Within SevenNet-l3i5 (machine-learned potential), NiPtTe10 (space group C2/m, no. 12) (-1% biaxial strain in the (001) plane) is found to have an atomic volume of 29.4 Å3/atom.
Within PET-MAD-S 1.6 (machine-learned potential), AgBiF4 (space group Pmn2_1, no. 31) is found to have an atomic volume of 14.2 Å3/atom.
CoCuSn (space group I4mm, no. 107) (at 8 GPa) was studied in DFT (PBEsol), where its atomic volume equals 13.3 Å3/atom.
MnNi2Co (space group I4/mmm) was studied in DFT (PBEsol), where its E_f equals 0.00 eV atom⁻¹.
Within PBEsol+DMFT, SrPdNiGa5 (space group Imm2) (+6.75% shear strain between [100] and [001]) is found to have a maximum dynamically screened moment of a d shell in the paramagnetic state of 0.019 μ_B, a largest instantaneous d-shell moment m_inst of 0.962 μ_B and a quasiparticle mass enhancement 1/Z of 1.049.
Within PBEsol+D3(BJ), Sb2Te3 (space group P-3m1) is found to have a computed lowest direct bandgap of 0.240 eV.
Within HSE06 hybrid DFT, Sc2Co2Al (space group Immm, no. 71) is found to have a computed band-gap energy of 0.00 eV.
Mg4NiPtS8 (space group C2/m, no. 12) (-1.6% uniaxial strain along [100]) was studied in DFT (PBEsol), where its E_strained − E_unstrained equals 1.084 meV/atom and its longitudinal stress in uniaxial tension (+) or compression (−) equals -1.090 GPa.
SrSiF6 (space group R-3, no. 148) was studied in HSE06 hybrid DFT (remark: doubtful: it relaxed to a cell whose proportions differ from the given one's by over 8%), where its atomic volume equals 16.1 Å3/atom.
La2PdAuAg4 (space group P1, no. 1) (P1 order with 33% unlike pairs) was studied in DFT (PBEsol), where its average DOS within approximately ±0.4 eV of the Fermi level equals 0.371 states/eV per atom and its E − E(C2 ordering) equals 2.796 meV/atom.
ScSbS (space group P4/nmm, no. 129) (+4.5% uniaxial strain along [001], other dimensions held) was studied in HSE06 hybrid DFT, where its average DOS within approximately ±0.2 eV of the Fermi level equals 0.077 states/eV per atom.
Within HSE06 hybrid DFT, Al2Se3S2 (space group Cm) (+2% uniaxial strain along [010]) is found to have a distance from Se to its farthest first-shell neighbor of 2.823 angstrom and a mean transverse strain ε_trans of -0.635 %.
Within r2SCAN meta-GGA, Ca2BiTaO6 (space group Fm-3m, no. 225) is found to have a conduction-band effective mass of 0.62 mₑ.
Ru3Si2B2 (space group Cmmm, no. 65) was studied in optB88-vdW, where its atomic volume equals 11.3 Å3/atom.
Within r2SCAN+D3(BJ), 1T''-VTe2 (space group C2/m, no. 12) (+2% biaxial strain in the (010) plane) is found to have an average DOS within approximately ±0.2 eV of the Fermi level of 0.556 states/eV per atom, an E_strained − E_unstrained of 4.898 meV/atom and an average in-plane normal stress (+ tensile, − compressive) of 1.571 GPa.
Within HLE16, Sr2LuAsO6 (space group C2/m, no. 12) is found to have an orientationally averaged electronic relative permittivity εr,∞ of 3.608 and an isotropically averaged refractive index n(λ → ∞) of 1.900.
CdZrF6 (space group R-3, no. 148) was studied in MS-B86bl, where its atomic volume equals 19.7 Å3/atom.
When unstrained ZnTe (F-43m) is measured, the electron mass is 0.13 m_e. wurtzite ZnTe (space group P6_3mc, no. 186) (+1% uniaxial strain along [11-20]) was studied in DFT (PBEsol), where its conduction-band effective mass equals 0.09 mₑ.
Within r2SCAN meta-GGA, Ca5Au4Mg (space group P4/mmm, no. 123) (+2.4% uniaxial strain along [001]) is found to have an average DOS within approximately ±0.2 eV of the Fermi level of 0.674 states/eV per atom, an E_strained − E_unstrained of 1.386 meV/atom and a longitudinal stress in uniaxial tension (+) or compression (−) of 0.682 GPa.
SrCuF6 (space group R-3m, no. 166) was studied in HSE06 hybrid DFT, where its highest spin moment of any atom equals 0.656 μ_B.
Within SevenNet-0 (machine-learned potential), RuPt2AgCu4 (space group R-3m, no. 166) is found to have a second-order elastic constant C44 of 34.93 GPa, a Voigt-Reuss-Hill Poisson ratio ν_VRH of 0.399, a longitudinal acoustic velocity (polycrystalline average) of 4.057 km/s, an isotropic aggregate VS of 1.662 km/s and a θD from elastic constants of 234.1 K.
Within HSE06 hybrid DFT, SnTe2 (space group P6_3mc, no. 186) is found to have a computed band-gap energy of 0.00 eV.
CoPd3Sn4 (space group P-3m1, no. 164) was studied in MACE-MPA-0 (machine-learned potential), where its second-order elastic constant C44 equals 56.80 GPa, its Voigt-Reuss-Hill Poisson ratio ν_VRH equals 0.353, its longitudinal acoustic velocity (polycrystalline average) equals 3.945 km/s, its isotropic aggregate VS equals 1.878 km/s and its θD from elastic constants equals 232.3 K.
NbSnPtS6 (space group P3m1, no. 156) (at 4 GPa) was studied in TM, where its average DOS within approximately ±0.2 eV of the Fermi level equals 0.264 states/eV per atom.
Hf3Pd2Al3 (space group P-62m) was studied in PBEsol+DMFT, where its maximum dynamically screened moment of a d shell in the paramagnetic state equals 0.019 μ_B, its largest instantaneous d-shell moment m_inst equals 0.845 μ_B and its quasiparticle mass enhancement 1/Z equals 1.006.
In experiments on FeVO4 (P-1), the ordered moment is 4.51 μB (for Fe, the largest of three sites, along the ellipse's major axis, at 2 K, by neutron diffraction). Within r2SCAN meta-GGA, wolframite-type FeVO4 (space group P2/c, no. 13) is found to have a hole effective mass mh* harmonically averaged over directions of 0.879 mₑ and a highest spin moment of any atom of 4.046 μ_B.
Experiment gives SrSnO3 (Pnma) a volume of 13.07 Å³/atom (diffraction). Within PET-OMat-S+D3(BJ) (machine-learned potential), perovskite SrSnO3 (space group Pnma, no. 62) is found to have an atomic volume of 13.5 Å3/atom.
Within r2SCAN meta-GGA, Pb2H3Cl (space group P-3m1, no. 164) (on the lattice of Pb2H3Br) is found to have an onset of the high-absorption region (α ≥ 10/μm) of 2.219 eV, a reflectance at 589 nm of 35.61 %, a 589 nm refractive index of 3.958, a 589 nm extinction coefficient of 0.086, a 193 nm refractive index of 1.175 and a 193 nm extinction coefficient of 2.095.
Within GFN1-xTB (tight binding), altaite (PbTe) (+3.6% shear strain between [110] and [001]) is found to have an E_strained − E_unstrained of 1.763 meV/atom and a shear stress component of 0.494 GPa.
CdSnO3 (space group R32, no. 155) (R3 order with 75% unlike pairs) was studied in r2SCAN meta-GGA, where its atomic volume equals 12.9 Å3/atom.
Within HSE06+D3, C5H6N4S (space group P2_1, no. 4) is found to have a computed lowest direct bandgap of 2.190 eV.
Within SevenNet-l3i5 (machine-learned potential), MnNi6Cd (space group P4/mmm, no. 123) is found to have a second-order elastic constant C44 of 92.67 GPa, a Voigt-Reuss-Hill Poisson ratio ν_VRH of 0.338, a longitudinal acoustic velocity (polycrystalline average) of 4.969 km/s, an isotropic aggregate VS of 2.456 km/s and a θD from elastic constants of 359.5 K.